{"formula": "TiSi4C5", "sg": "I-4", "case": "+2.4% biaxial strain in the (001) plane", "xc": "MS0", "volume [Å³/atom]": 11}
{"formula": "geikielite (MgTiO3)", "case": "+1% biaxial strain in the (11-20) plane", "xc": "PBEsol", "volume [Å³/atom]": 10, "observed": "unstrained MgTiO3 (R-3): volume 10.26 Å³/atom (diffraction)"}
{"formula": "BaIn2Ga2", "sg": "I4/mmm", "xc": "HSEsol+SOC", "volume [Å³/atom]": 25}
{"formula": "VFe2Ni9", "sg": "Immm", "xc": "r2SCAN", "remark": "doubtful", "volume [Å³/atom]": 11}
{"formula": "Mo2SiGe", "sg": "Amm2", "xc": "PBEsol", "volume [Å³/atom]": 15}
{"formula": "Mg4SnSe2Te3", "sg": "R3m", "xc": "PBEsol", "volume [Å³/atom]": 25}
{"formula": "TaNbV2Al2", "sg": "Imm2", "xc": "r2SCAN", "volume [Å³/atom]": 15}
{"formula": "KSnSb", "sg": "R3m", "xc": "r2SCAN", "volume [Å³/atom]": 37, "observed": "KSnSb (P63mc): volume 35.89 Å³/atom (diffraction)"}
{"formula": "Ga5AsSb4", "sg": "R3m", "xc": "HSE06", "volume [Å³/atom]": 28}
{"formula": "W2SnS3Se3", "sg": "Cm", "xc": "r²SCAN+D3(BJ)", "volume [Å³/atom]": 21}
{"formula": "ZrSn2S3Se3", "sg": "P3m1", "case": "+0.75% uniaxial strain along [11-20]", "xc": "r²SCAN+D3(BJ)", "volume [Å³/atom]": 25}
{"formula": "TeSe3O", "sg": "P1", "case": "-2% biaxial strain in the (010) plane", "xc": "r2SCAN", "volume [Å³/atom]": 27}
{"formula": "SnGe5", "sg": "Imm2", "case": "+3% biaxial strain in the (010) plane", "xc": "PBEsol", "volume [Å³/atom]": 26}
{"formula": "RbLiZnS2", "sg": "C2/c", "xc": "PET-OMat-S (machine-learned potential)", "volume [Å³/atom]": 23}
{"formula": "SbSO3F", "sg": "P21/m", "xc": "HSE06", "volume [Å³/atom]": 18}
{"formula": "VCo2Al", "sg": "Fm-3m", "xc": "r²SCAN+rVV10", "volume [Å³/atom]": 12}
{"formula": "In4P3Bi", "sg": "Amm2", "xc": "LDA", "volume [Å³/atom]": 28}
{"formula": "RbMgSbCl6", "sg": "P312", "xc": "AM05", "volume [Å³/atom]": 32}
{"formula": "clausthalite (PbSe)", "case": "-1.2% uniaxial strain along [111]", "xc": "GFN1-xTB (tight binding)", "volume [Å³/atom]": 26, "observed": "unstrained PbSe (Fm-3m): volume 28.45 Å³/atom (120 K, diffraction)"}
{"formula": "KCaYF6", "sg": "P-6", "xc": "HSE06", "volume [Å³/atom]": 13}
{"formula": "Hg5SSeTe3", "sg": "R3m", "xc": "SevenNet-l3i5 (machine-learned potential)", "volume [Å³/atom]": 34}
{"formula": "MoIr2Zn", "sg": "P4/mmm", "xc": "vdW-DF-cx", "volume [Å³/atom]": 14}
{"formula": "Hf2GaN", "sg": "R-3m", "xc": "HISS", "volume [Å³/atom]": 15}
{"formula": "CaMg3Se4", "sg": "Cm", "case": "at 3 GPa", "xc": "HSE06", "volume [Å³/atom]": 25}
{"formula": "SiGeS2Se2", "sg": "P21", "xc": "LDA", "volume [Å³/atom]": 24}
{"formula": "CsCdP", "sg": "P63/mmc", "xc": "LDA", "volume [Å³/atom]": 30}
{"formula": "Sr3Mg2As4", "sg": "C2/m", "xc": "HSE06", "volume [Å³/atom]": 27}
{"formula": "RbLiWO4", "sg": "I-4", "xc": "PET-OMat-S+D3(BJ) (machine-learned potential)", "volume [Å³/atom]": 19}
{"formula": "IrBiP", "sg": "P21/c", "xc": "r2SCAN", "volume [Å³/atom]": 20}
{"formula": "CdZnS2", "sg": "Pmc21", "xc": "PBEsol", "volume [Å³/atom]": 22}
{"formula": "CdO", "sg": "Pm-3n", "xc": "PBEsol", "volume [Å³/atom]": 20, "observed": "CdO (Fm-3m): volume 12.94 Å³/atom (diffraction)"}
{"formula": "MgIn2SiO6", "sg": "R-3", "xc": "SevenNet-l3i5+D3(BJ) (machine-learned potential)", "volume [Å³/atom]": 10}